hexagonal Ba2 Cu6 P3 (P-62m), (10-10) surface, 20.0-Å-thick slab; DFT-r2SCAN (remark: doubtful: the cells may differ in a second way, such as a distortion that only some of them made, so their differences needn't come from the stated change); nearest-neighbor distance averaged over all atoms 2.457 angstrom; height difference between the highest and lowest nuclei in the film 17.55 angstrom; shortest nearest-neighbor distance 2.218 angstrom
cubic Cu1 La1 Mg1 Zn1 (F-43m), (110) surface, 12.2-Å-thick slab; DFT-HSE06; computed band-gap energy 0.0 eV
tetragonal Al1 Ga2 N3 (P-4m2), neutral interstitial H atom, 48-atom supercell; DFT-HSE06; computed largest eigenvalue gap in the neighborhood of the Fermi level 3.401 eV; computed E_gap (HOMO-LUMO) 0.000 eV [experimental value: Al1 Ga2 N3 (alloy, P63mc): band gap 4.09 eV (film, photoluminescence peak)]
tetragonal Sn2 Ta1 (I4/mcm), (101) surface, 4.3-Å-thick slab; optB88-vdW (remark: doubtful: the cells may differ in a second way, such as a distortion that only some of them made, so their differences needn't come from the stated change); workfunction 4.5 eV
orthorhombic La2 O5 Sr2 (Cmce), (001) surface, 13.6-Å-thick slab; DFT-r2SCAN; E_vac − E_VBM 4.0 eV
monoclinic As2 Fe3 P2 Ru1 Y2 (C2); DFT-PBEsol; ΔHf -0.9 eV/atom
monoclinic Cu2 Pd1 Pt8 (C2/m), (100) surface, 13.4-Å-thick slab; vdW-DF-cx (remark: doubtful: it includes the strain energy of another functional's geometry); γ_surf 2.5 J/m2
orthorhombic As1 Sb1 Sr3 (Pmmn); PET-MAD-S 1.6+D3(BJ) (machine-learned potential); V/N 35 Å^3/atom